Calculated properties

zinc-blende TeZn | OFR2 (remark: without LO-TO splitting) | highest-frequency Γ mode without LO–TO splitting 181 cm^-1 [experiment: highest zone-centre phonon = 177 cm⁻¹ (zinc blende, single crystal, 300 K, off-resonance Raman)]
AlN₃Ti₄ (space group P6₃/mmc) | r2SCAN (remark: without LO-TO splitting) | highest-frequency Γ mode without LO–TO splitting 613 cm^-1 [experiment: highest zone-centre phonon = 596 cm⁻¹ (highest Raman-active mode, E1g, Raman spectroscopy)]
rock-salt KCl (space group Fm-3m) | HSE06 | computed band gap Eg 6.41 eV [experiment: band gap = 8.1 eV (threshold of recombination-luminescence excitation)]
BaF₄Ni (space group Cmc2₁) | LDA | atomic volume 13.3 Å³ per atom [experiment: volume = 14.59 Å³/atom (296 K, diffraction)]
tetragonal O₄PbW | PBE+D3 (remark: D3 may have made this false) | electronic dielectric constant 4.84 [experiment: electronic permittivity = 4.3 (single crystal, in the basal plane, 293 K, infrared reflectivity oscillator fit)]
Br₂LaS₂Sb (space group P2₁/c) | r2SCAN | computed Eg (direct) 2.55 eV
rock-salt SrTe (space group Fm3̄m), structure from r2SCAN with the rVV10 vdW correction | r²SCAN0 | computed band gap Eg 3.35 eV [experiment: smallest direct gap = 3.6 eV (optical spectroscopy)]
rock-salt BrLi (space group Fm3̄m) | BEEF-vdW (remark: without LO-TO splitting) | highest-frequency Γ mode without LO–TO splitting 141 cm^-1 [experiment: BrLi (Fm-3m): highest zone-centre phonon = 170 cm⁻¹ (film, far-infrared transmission)]
AlB2-type B₂U | PBE | atomic volume 11.0 Å³ per atom [experiment: volume = 11.28 Å³/atom (diffraction)]
Ga₂S₄Sr (space group Fddd) | LAK | a 12.375 Å | b-axis length 20.821 Å | lattice constant c 21.163 Å [experiment: a = 12.222, b = 20.501, c = 20.843 Å (orthorhombic layered, single crystal, 293 K, Fddd setting, single-crystal XRD, on the paper's own axes)]
O₃Pb₂ (space group P2₁/c) | rev-vdW-DF2 | a 7.625 Å | b-axis length 5.724 Å | lattice constant c 7.869 Å | beta 112.87 deg
YAB (YAl3(BO3)4) (space group R32) | r²SCAN+D3 | G_iso 92.3 GPa | isotropic Young's modulus 241 GPa | Poisson coefficient ν in the isotropic approximation 0.308 | elastic constant C11 424 GPa | elastic constant C12 217 GPa | elastic constant C13 102 GPa [experiment: C11 = 404.7 GPa (295 K, ultrasonic pulse-echo), C12 = 211.4 GPa (295 K, ultrasonic pulse-echo), C13 = 97.5 GPa (295 K, ultrasonic pulse-echo)]
C-type O₃Sc₂ | r²SCAN0 | formation energy per atom -3.95 eV per atom [experiment: formation enthalpy = -1918.8 kJ/mol (298 K)]
inverse spinel Fe₂MgO₄ (space group Imma) | HSE06+D3 (remark: D3 may have made this false) | incompressibility 194 GPa [experiment: Fe2MgO4 (inverse spinel, Fd-3m): bulk modulus = 182 GPa (powder)]
YbVO4 (space group I41/amd) | LDA | formation energy per atom -3.03 eV per atom
trigonal F₆Li₂Zr | r2SCAN | atomic volume 10.9 Å³ per atom [experiment: volume = 11.12 Å³/atom (diffraction)]
SbTeI (space group C2/m) | MS2 | a 14.344 Å | b-axis length 4.238 Å | lattice constant c 9.442 Å | beta 130.56 deg [experiment: a = 13.698, b = 4.229, c = 9.191 Å (monoclinic, single crystal, single-crystal XRD, on the paper's own axes)]
CuLa₃O₂S₃ (space group Pnma) | RPBE | a 14.247 Å | b-axis length 3.984 Å | lattice constant c 12.732 Å [experiment: a = 14.032, b = 3.934, c = 12.521 Å (diffraction, on the paper's own axes)]
L12 Pd3Sn (space group Pm-3m) | r2SCAN | formation energy per atom -0.50 eV per atom
Cs₂I₆Sn (space group Fm3̄m) | r²SCAN, corrected for spin-orbit coupling | computed band gap Eg 0.36 eV
cubic perovskite KO₃Ta, geometry: r2SCAN | G0W0 from HSE06 | computed band gap Eg 4.26 eV [experiment: band gap = 3.5 eV (perovskite)]
CuFeSe₂ (space group P4̄2m), geometry: r2SCAN | GLLB-SC | computed band gap Eg 1.55 eV
BaIn₂La₂Se₇ (space group Pbam) | PBE+D3 | atomic volume 27.1 Å³ per atom
Co₂O₄Si (space group Pnma) | r2SCAN | atomic volume 10.4 Å³ per atom [experiment: volume = 10.51 Å³/atom (55 K, diffraction)]
AlO₈Te₂V (space group P2₁/c) | B3LYP | formation energy per atom -1.94 eV per atom
AlB2-type B₂Sc (space group P6/mmm) | r²SCANh | a 3.139 Å | lattice constant c 3.522 Å [experiment: a = 3.146, c = 3.517 Å (AlB2 type)]
Nb3Br8 (space group R-3m) | optB88-vdW | formation energy per atom -0.99 eV per atom
α-ClIn (space group P2₁3), structure from r2SCAN with the rVV10 vdW correction | r²SCAN0 | computed Eg (direct) 3.44 eV
alpha-As₂Te₃ | LAK | incompressibility 18 GPa [experiment: bulk modulus = 24 GPa (powder, high-pressure X-ray diffraction)]
Ba9SrTi10O30 (space group P4) | r²SCAN0 | atomic volume 12.6 Å³ per atom
cubic Laves phase Fe₂Gd | B3LYP | magnetic moment 1.06 μB/atom [experiment: net moment = 1.31 μB/atom (at 5 K, by SQUID magnetometry, on a polycrystal)]
Li2In2SiS6 (space group Cc) | optB86b-vdW | atomic volume 21.9 Å³ per atom [experiment: volume = 21.87 Å³/atom (296 K, diffraction)]